Simulation summary

We ran r2SCAN+rVV10 on Mg2ThTe4 (I422) and found that its energy of formation is -1.02 eV per atom. When Mg2ZnN2 (I4/mmm, #139) is calculated with r²SCAN, the energy of formation is -0.61 eV per atom. We ran r2SCAN+rVV10 on LaSbAs (Cmce, #64) and found that its net moment is 0.00 μB per atom. When MgTlBi (P-62m, #189) is calculated with r2SCAN+rVV10, the volume is 29.2 Å³ per atom. We ran r2SCAN+U on K3CrO4 (Pnma) and found that its energy of formation is -2.00 eV per atom. We ran r²SCAN on NiPb6 (I4/mmm, #139) (no spin) and found that its energy of formation is 0.06 eV per atom. When Sr2CaBe3Ge3 (P-6m2, #187) is calculated with r²SCAN, the density is 4.01 g/cm³, the energy above competing phases is 39 meV/atom, the cohesive energy is 3.65 eV/atom and the states at Fermi level is 0.30 per eV per atom. When AgBiPd2O6 (Cmmm, #65) is calculated with r2SCAN+rVV10, the shear modulus is 43.4 GPa and the Young's modulus is 120 GPa. When Lu3Hf4Nb3O20 (P-1, #2) is calculated with r2SCANh, the energy of formation is -3.58 eV per atom. We ran r²SCAN on Li4Mn2Sb3 (Imm2, #44) and found that its energy of formation is -0.51 eV per atom. When SrTeO4 (Pbcn, #60) is calculated with r2SCANh, the volume is 15.3 Å³ per atom. When SrTeO4 (Pbcn) is measured, the volume is 15.40 Å³/atom (295 K, diffraction). When Ni2PtZnAl2 (P-3m1, #164) is calculated with r²SCAN, the volume is 12.6 Å³ per atom. When Na4FeO2F3 (P3m1, #156) is calculated with r2SCAN+U, the largest atomic moment is 4.04 μB, the magnetisation is 0.00 T and the lead of parallel spins over the best other order is -1 meV per magnetic atom. When RbGaCr2O8 (C2/m, #12) is calculated with r²SCAN, the net moment is 0.00 μB per atom. When Ba3TiO5 (I4cm, #108) is calculated with r²SCAN, the energy of formation is -3.18 eV per atom. We ran HSE06 on MgBeP2O7 (P1) and found that its calculated band gap is 7.48 eV. When RbAu (Fm-3m) is calculated with r2SCAN+rVV10, the energy of formation is -0.15 eV per atom. We ran PBEsol+DMFT at 600 K, paramagnetic on FeF4 (P42/mnm) (double counting: following, kelvin: 600) and found that its paramagnet's gap by DMFT is 0.5 eV, its paramagnet's largest lasting local moment along one axis by DMFT is 3.9 μB and its largest instantaneous local moment along one axis by DMFT is 4.00 μB. We ran r2SCAN+rVV10 on cubic BaCl2 (Fm-3m) and found that its volume is 32.3 Å³ per atom. As measured, it has a volume of 32.95 Å³/atom (diffraction). When SrCeN2 (I41/amd, #141) is calculated with r²SCAN, the density is 6.15 g/cm³, the energy above competing phases is 41 meV/atom and the cohesive energy is 5.19 eV/atom. When NaScSe2 (P21/m, #11) is calculated with r²SCAN, the volume is 22.9 Å³ per atom. When Mg2BN2Br (C2/m) is calculated with r²SCAN, the bulk modulus is 40 GPa. We ran r²SCAN on ScNiGa5 (P4/mmm, #123) and found that its bulk modulus is 98 GPa. When Ta5RuB4 (P4/m, #83) is calculated with PBE, the volume is 12.3 Å³ per atom.